Within r2SCAN meta-GGA, bcc Ta is found to have an electron-phonon coupling constant λ of 1.015 and an average distance an electron travels between collisions at room temperature of 3.362 nm. As measured, it has an electron–phonon coupling constant of 0.65.
TaW$_3$Mo$_4$ in No. 47 was studied in r2SCAN meta-GGA, where its electron-phonon coupling constant λ equals 0.241 and its average distance an electron travels between collisions at room temperature equals 20.21 nm.
WRu$_2$Cu in No. 47 was studied in r2SCAN meta-GGA, where its electron-phonon coupling constant λ equals 0.257 and its average distance an electron travels between collisions at room temperature equals 9.530 nm.
Within DFT (PBEsol), CaCuAg in No. 74 (remark: doubtful) is found to have an electron-phonon coupling constant λ of 0.360.
Hf$_2$MoPt in No. 225 was studied in r2SCAN meta-GGA, where its electron-phonon coupling constant λ equals 0.129 and its average distance an electron travels between collisions at room temperature equals 19.21 nm.
NbMoRhAl$_5$ in No. 25 was studied in r2SCAN meta-GGA, where its electron-phonon coupling constant λ equals 0.862 and its average distance an electron travels between collisions at room temperature equals 2.426 nm.
HfWB$_2$ in No. 38 was studied in r2SCAN meta-GGA, where its electron-phonon coupling constant λ equals 0.192 and its average distance an electron travels between collisions at room temperature equals 18.67 nm.
Within r2SCAN meta-GGA, TiNbCN in No. 25 is found to have an electron-phonon coupling constant λ of 1.066 and an average distance an electron travels between collisions at room temperature of 1.756 nm.
Within DFT (PBEsol), Cu$_3$Al$_5$ in No. 10 is found to have an electron-phonon coupling constant λ of 0.345 and an average distance an electron travels between collisions at room temperature of 14.28 nm.
Within DFT (PBEsol), Ti$_3$Ga in No. 223 is found to have an electron-phonon coupling constant λ of 0.627 and an average distance an electron travels between collisions at room temperature of 2.179 nm.
Sr$_2$ZnIn$_3$ in No. 8 (keeping the Sr$_2$MgIn$_3$ lattice) was studied in r2SCAN meta-GGA, where its electron-phonon coupling constant λ equals 0.363 and its average distance an electron travels between collisions at room temperature equals 7.161 nm.
Ru$_3$Rh in No. 25 was studied in r2SCAN meta-GGA, where its electron-phonon coupling constant λ equals 0.480 and its average distance an electron travels between collisions at room temperature equals 6.666 nm.
La$_2$Rh in No. 58 was studied in DFT (PBEsol), where its electron-phonon coupling constant λ equals 0.727 and its average distance an electron travels between collisions at room temperature equals 2.993 nm.
TiTaPtAl$_3$ in No. 38 was studied in r2SCAN meta-GGA, where its electron-phonon coupling constant λ equals 0.275 and its average distance an electron travels between collisions at room temperature equals 9.627 nm.
Within r2SCAN meta-GGA, YRhC$_2$ in No. 38 is found to have an electron-phonon coupling constant λ of 0.298 and an average distance an electron travels between collisions at room temperature of 7.521 nm.
Within r2SCAN meta-GGA, Y2NiCu in Amm2 is found to have an electron-phonon coupling constant λ of 0.315 and an average distance an electron travels between collisions at room temperature of 6.617 nm.
Within r2SCAN meta-GGA, TiIrCuAl in No. 216 is found to have an electron-phonon coupling constant λ of 0.817 and an average distance an electron travels between collisions at room temperature of 1.994 nm.
Within DFT (PBEsol), Zr$_2$CS MAX phase (ε$_{biax}$ = -3% in the (10$\bar{1}$0) plane) is found to have an electron-phonon coupling constant λ of 0.134 and an average distance an electron travels between collisions at room temperature of 24.39 nm.
Within r2SCAN meta-GGA, Zr2VN3 in Amm2 (on the lattice of Nb2VN3) is found to have an electron-phonon coupling constant λ of 0.484 and an average distance an electron travels between collisions at room temperature of 4.281 nm.
Within r2SCAN meta-GGA, LaPd$_2$Al in No. 59 is found to have an electron-phonon coupling constant λ of 0.339 and an average distance an electron travels between collisions at room temperature of 7.388 nm.
B31 NiSi (+2.25% uniaxial strain parallel to [010]) was studied in r2SCAN meta-GGA, where its electron-phonon coupling constant λ equals 0.200 and its average distance an electron travels between collisions at room temperature equals 16.29 nm.
Within r2SCAN meta-GGA, rock-salt ZrN in No. 225 is found to have an electron-phonon coupling constant λ of 0.840 and an average distance an electron travels between collisions at room temperature of 4.779 nm. Experimentally, ZrN (Fm-3m) has an electron–phonon coupling constant of 0.6266 (by McMillan's formula).
Within r2SCAN meta-GGA, ScAuCu in No. 63 (keeping the ScNiCu lattice) is found to have an electron-phonon coupling constant λ of 0.333 and an average distance an electron travels between collisions at room temperature of 9.312 nm.
Within r2SCAN meta-GGA, Ta3VW4 in Cmmm is found to have an electron-phonon coupling constant λ of 0.485 and an average distance an electron travels between collisions at room temperature of 9.258 nm.